First-principles data

Crystal  Space group  Case  Functional  Remark  Result  measured
TiS2  P-3m1  sheet, 2 layers  PBE+D3(BJ)  doubtful  near-Fermi-level density of states (DOS, window half-width ≈ 0.2 eV) 0.139 states/eV per atom  -
Mg2Cd2ZnHgTe6  #5  -  GGA-PBE  -  E_f -0.50 eV/atom  -
ordered HfTe0.5Se1.5  #164  niobium replacing hafnium (next to 4 Se and 2 Te), with 12.5% niobium  rev-vdW-DF2  -  near-Fermi-level density of states (DOS, window half-width ≈ 0.4 eV) 0.221 states/eV per atom  -
InLiO  #123  (110) surface, thickness t = 4.1 Å  GGA-PBE  doubtful: it includes the strain energy of another functional's geometry  E_surf 0.35 J/m^2  -
ordered Ba1.5Sr0.5In2O5  #1  -  SevenNet-0 (machine-learned potential)  -  transverse acoustic velocity v_T in polycrystalline form 2.548 km s⁻¹; elastic Debye temperature θ_D 328.1 K  -
SnSb2Se2Te2  #160  two-dimensional structure, 1L  rVV10  -  cleavage energy E_cl 0.44 J/m^2  -
MoReS2Te2  #44  -  GGA-PBE  -  V/N 22.4 Å3/atom  -
ordered In0.5Al0.5P0.5Sb0.5  #25  neutral aluminum antisite on the indium site, 32 atoms per supercell  r²SCAN  -  average outward breathing displacement of the defect's nearest neighbours -0.138 Å; maximum atomic displacement in the host lattice 0.143 Å  -
ZrTaSi4  #22  (110) surface, thickness t = 6.4 Å  GGA-PBE  doubtful: it includes the strain energy of another functional's geometry  E_surf 2.31 J/m^2  -
Cu3HgC  #166  lead replacing mercury, 1/7 substitution  PET-OMAD-S (machine-learned potential)  -  substitution energy E_sub 0.49 eV  -
rock-salt scandium monosulfide  #225  (110) surface, thickness t = 7.3 Å  DFT-LDA  -  near-Fermi-level density of states (DOS, window half-width ≈ 0.2 eV) 0.633 states/eV per atom  -
Sr2MgB2O6  #12  (100) surface, thickness t = 11.8 Å  PBE0@PBE  -  calculated E_g^dir 5.583 eV  bulk Sr2MgB2O6 (C2/m): optical gap = 7.21 eV (single crystal, UV cut-off edge in transmission)
GeSb2SeTe3  -  two-dimensional structure  GGA-PBEsol  doubtful  electron affinity (EA) 4.78 eV  -
AlCu  R-3m  Pt substituting for Cu, 1 in 16  GGA-PBEsol  -  substitution energy E_sub -1.56 eV  -
low-temperature covellite (copper(II) sulfide)  -  (001) surface, thickness t = 13.7 Å  PET-OMat-S (machine-learned potential)  -  E_surf 0.59 J/m^2  -
Ge2SSe  Pmc21  sheet, 2 layers  HSE06@PBE  doubtful  IP 4.89 eV  Ge2SSe (alloy, Pnma): ionisation energy = 5.6 eV (XPS)
Li2BaMgP2O8  #147  -  GGA-PBEsol  -  E_f -2.73 eV/atom  -
PbSnSSe  #160  (11-20) surface, thickness t = 12.8 Å  GGA-PBE  -  ⟨d_NN⟩ 2.738 Å; film thickness t from the outermost nuclear positions 10.95 Å; shortest interatomic distance d_min 2.650 Å  -
KNdO2  #166  (11-20) surface, thickness t = 5.4 Å  GGA-PBE  -  total magnetic moment per atom 0.75 μ_B/atom  -
Ba2Ti2S5O  #139  -  r²SCAN  -  volumetric mass density 4.376 g/cc; ⟨d_NN⟩ 2.454 Å; a-axis lattice constant 6.953 Å; unit cell dimension c 8.581 Å; O–neighbour distance averaged over the 2 closest atoms 1.925 Å; S–neighbour distance averaged over the 2 closest atoms 2.448 Å  -
NbWTa2S6Se2  #6  -  PBE+D3(BJ)  -  volumetric mass density 7.141 g/cc; ⟨d_NN⟩ 2.462 Å; a-axis lattice constant 5.706 Å; lattice constant b 3.292 Å; unit cell dimension c 12.24 Å; β (conventional cell) 90.03 °  -
ordered InSe0.5S0.5  #164  two-dimensional structure, 1L  PBE0  -  calculated E_g^dir 3.327 eV  -
MoCrO5S  Pm  -  PET-OMat-S+D3(BJ) (machine-learned potential)  -  bulk modulus 19 GPa  -
orthorhombic tin monosulfide  #62  (110) surface, thickness t = 7.6 Å  PBE0@PBE  -  IP 5.91 eV  SnS (Pnma): ionisation energy = 4.71 eV (single crystal, 300 K, XPS)
ordered Hg0.5Zn0.5F2  #65  (100) surface, thickness t = 3.5 Å  PET-MAD-S 1.6 (machine-learned potential)  -  E_surf 0.53 J/m^2  -
MgCdZnO3  #44  -  GGA-PBEsol  -  bulk modulus 122 GPa  -
PtPdSi2  #11  (010) surface, thickness t = 3.6 Å  GGA-PBE  -  E_surf 1.14 J/m^2  -
ordered PbSe0.5Te0.5  #166  bismuth replacing lead, 1/14 substitution  GGA-PBEsol  -  calculated widest band gap in the vicinity of the Fermi level 0.368 eV; calculated HOMO-LUMO gap 0.000 eV  undoped PbSe0.5Te0.5 (alloy, Fm-3m): band gap = 0.3 eV (300 K, optical gap)
CuSnO2  P4mm  sheet, 1 layer  PBE+D3(BJ)  -  cleavage energy E_cl 0.36 J/m^2  -
ordered Al0.25Ga0.75N  #221  -  GGA-PBEsol  doubtful  total (electronic + ionic) dielectric constant 41.1  -
TaWS3Te  #156  antimony replacing tantalum, 1/4 substitution  rev-vdW-DF2  -  substitution energy E_sub 4.22 eV  -
LaY3N4  #221  -  AM05  doubtful: it includes the strain energy of another functional's geometry  LaN–YN mixing energy (Fm-3m endmembers as reference) 71.68 meV/atom  -